Crystal, Symmetry, System, Method, Remark, Result, experiment
ZrTiNb₂N₄, P3m1, -, HSE06, -, calculated band-gap energy 0.00 eV, -
silver indium telluride, Pna2₁, -, HSE06, -, calculated largest eigenvalue gap in the neighborhood of the Fermi level 1.035 eV; calculated ε(lowest unoccupied) − ε(highest occupied) 1.035 eV, AgInTe2 (I-42d): band gap = 1.03 eV
(11-20) ordered Cd₀.₂₅Zn₀.₇₅Te surface, R3m, film thickness 8.7 Å, HSE06, -, calculated minimum vertical band gap 2.511 eV, -
RhCo₅Ni₄, P1, "Pd incorporated on the Ni sublattice (PdNi) (site 2 of 4), on 1 of 12 sublattice sites", HSE06, doubtful: the cell isn't fully relaxed, N(E) within ~0.4 eV of E_F 0.274 states/eV per atom; spin polarization around the Fermi energy -20.80 %; net magnetic moment of the simulation cell (spin only) 44.59 μB; largest single-site spin moment (m_max) 2.348 μB, -
Hf7C2N5, I4/mmm, -, PBEsol, -, E_form -1.67 eV per atom, -
ilmenite-type lithium niobate, -, "Re incorporated on the Nb sublattice (ReNb), on 1 of 8 sublattice sites", LDA, -, net magnetic moment of the simulation cell (spin only) 2 μB; largest single-site spin moment (m_max) 1.188 μB, -
Zn₂AlNO₂, Cmc2₁, "Pb incorporated on the Al sublattice (PbAl), on 1 of 6 sublattice sites", SCAN+rVV10, -, net magnetic moment of the simulation cell (spin only) 0.926 μB; largest single-site spin moment (m_max) 0.196 μB, -
SrCaGe, F-43m, "Na incorporated on the Ca sublattice (NaCa), on 1 of 8 sublattice sites", r2SCAN, -, cell parameter a 7.419 Å; mean distance between the dopant and its 4 nearest neighbours 3.287 Å; lattice volume change on a per-atom basis -0.144 %, -
La3Co2Si2N3, I4/mmm, "(100) surface, 5.7 Å film", r2SCAN, -, N(E) within ~0.2 eV of E_F 0.507 states/eV per atom, -
La2PdAgGe2, P-6m2, "Au substituting for Ag, 25% Au", r2SCAN, doubtful, N(E) within ~0.4 eV of E_F 0.550 states/eV per atom, -
FrNa₂P, Pmmn, "C incorporated on the P sublattice (CP), on 1 of 8 sublattice sites", HSE06, "doubtful: the k-mesh, or the interpolation on it, may be too coarse", net magnetic moment of the simulation cell (spin only) 3 μB; largest single-site spin moment (m_max) 0.997 μB, -
(010) ordered PbS₀.₇₅Se₀.₂₅ surface, P2₁/m, film thickness 6.3 Å, HISS+SOC, -, conduction band minimum below the vacuum level 3.96 eV, -
Ga₆Ge₅, R-3c, "neutral Ge-on-Ga antisite defect (GeGa), 44-atom supercell, Ga-rich conditions", PET-OMAD-S (machine-learned potential), -, formation energy 0.15 eV, -
Sr₂BiNbO₆, R3, "neutral interstitial O (Oᵢ), 30-atom supercell", TASK, -, median optical transition energy E_med 7.755 eV, -
SrAgBi, P63mc, "(11-20) surface, 9.8 Å film", HSE06, -, IP 3.69 eV, -
Sr₂CaI₆, -, "Se incorporated on the I sublattice (SeI) (next to 2 Ca and 1 Sr) in a sheet, on 1 of 18 sublattice sites", HSEsol, -, calculated largest eigenvalue gap in the neighborhood of the Fermi level 2.784 eV; calculated ε(lowest unoccupied) − ε(highest occupied) 1.968 eV; net magnetic moment of the simulation cell (spin only) 1 μB; largest single-site spin moment (m_max) 0.614 μB, -
Cu3Au-type Mn₃Ge, -, "Cu incorporated on the Ge sublattice (CuGe), on 1 of 8 sublattice sites", PBEsol, -, N(E) within ~0.4 eV of E_F 1.213 states/eV per atom; spin polarization around the Fermi energy 46.08 %; net magnetic moment of the simulation cell (spin only) 37.05 μB; largest single-site spin moment (m_max) 1.721 μB, -
Y₂IrNiAl, Imm2, "neutral Ir vacancy defect (VIr), 30-atom supercell", BEEF-vdW, -, N(E) within ~0.4 eV of E_F 0.800 states/eV per atom, -
CsCl-type cobalt monosilicide, -, "In incorporated on the Co sublattice (InCo), with 3.12% indium", PBEsol, -, cell parameter a 2.773 Å; mean distance between the dopant and its 8 nearest neighbours 2.583 Å; lattice volume change on a per-atom basis 2.171 %, -
D019 WIr3, P63/mmc, "(0001) surface, 6.6 Å film", optB88-vdW, -, surface energy per unit area 2.85 J/m2, -
(11-20) HfNbWC₃ surface, P3m1, film thickness 6.3 Å, r2SCAN+D3(BJ), -, calculated band-gap energy 0.00 eV, -
Cu₂CdSiS₂Se₂, P1, -, AM05, -, m_h* (harmonic average over directions) 0.385 m_0, -
(001) rock-salt indium monoselenide surface, Fm-3m, film thickness 8.7 Å, PBEsol, -, surface energy per unit area 0.28 J/m2, -
nickel perrhenate, P-3m1, "neutral Ni-on-Re antisite defect (NiRe), 33-atom supercell", r2SCAN+rVV10, -, net magnetic moment of the simulation cell (spin only) 7 μB; largest single-site spin moment (m_max) 1.704 μB, -